Calculated properties

GaTaO4 in Cmc21, orthorhombic | HSE06@PBE | calculated band gap 3.89 eV [measured: GaTaO4 (P2/c): band gap = 4.61 eV (powder, diffuse reflectance)]
TiSn2SiO8 in P3m1, at 2 GPa | PBE+U | calculated band gap 3.23 eV
SnSe2 in I-42d, tetragonal | PBE0@PBE | calculated band gap 2.75 eV [measured: SnSe2 (phase not stated): band gap = 1.0 eV (single crystal, indirect, forbidden transitions, optical absorption)]
AlPO4 in I-4 | PBE0@PBE | calculated band gap 8.33 eV [measured: AlPO4 (phase not stated): optical gap = 8.1 eV]
Cd2ZnS2Se in P3m1, trigonal, +6.75% [0001]/[1-100] shear strain | HSE06@PBE | calculated band gap 1.41 eV
Ge4SeTe3 in C2/m | GLLB-SC | calculated band gap 0.67 eV
Pb4S2SeTe in P2/m, monoclinic | HSE06 | calculated band gap 0.57 eV
TiMo3N4 in P2/m, monoclinic | PBEsol | calculated band gap 0.00 eV
HfSSe in C2/m | GW (G0W0@PBE) | calculated band gap 1.10 eV
MgH4As2O8 in P-1, triclinic | HSE06@PBE | calculated band gap 5.41 eV
CaAg3 in I4/mmm, tetragonal | PBE | calculated band gap 0.00 eV
MgSe in P63mc, hexagonal | PBEsol | calculated band gap 2.40 eV [measured: MgSe (zinc blende, F-43m): band gap = 4.05 eV (300 K)]
LiOH in P4/nmm, tetragonal, under biaxial strain of +2% in the (001) plane, other dimensions fixed | HSE06@PBE | calculated band gap 6.07 eV
W3MoS4Se4 in Cm, monoclinic, under biaxial strain of +0.8% in the (100) plane | PBE0@PBE | calculated band gap 1.92 eV
Na5PH2 in P4/mmm | HSE06@PBE | calculated band gap 1.06 eV
NbMoRu6 in P4/mmm, +2% biaxial strain in the (001) plane | PBE | calculated band gap 0.00 eV